[PET-MAD-S 1.6 (machine-learned potential)] Li4Ge2Se5S in P1: volume = 23 Å³ per atom
[SevenNet-l3i5 (machine-learned potential)] PtAu in #123: volume = 17 Å³ per atom
[r²SCAN+rVV10] SrPbMgMoO6 in #82: volume = 12 Å³ per atom
[rev-vdW-DF2] MnIrBr6 in #15: volume = 27 Å³ per atom
[CHGNet 0.3.0+D3(BJ) (machine-learned potential)] zinc selenate in #13: volume = 10 Å³ per atom
[PET-OMAD-S (machine-learned potential)] TiGeSi in F222: volume = 15 Å³ per atom
[PBEsol] α-tungsten diphosphide: volume = 14 Å³ per atom [measured: volume 14.60 Å³/atom (diffraction)]
[EAM (force field)] Ni2Al5 in R-3m: volume = 14 Å³ per atom
[PBEsol] SrPtGe3 in #107: volume = 20 Å³ per atom
[PET-OMat-S+D3(BJ) (machine-learned potential)] Cs5Sr2Sb3 in #139: volume = 48 Å³ per atom
[SevenNet-0+D3(BJ) (machine-learned potential)] CdZnSe2 in P3m1: volume = 26 Å³ per atom
[PBEsol] MnCoSn2O6 in R3 (remark: not the ground state): volume = 12 Å³ per atom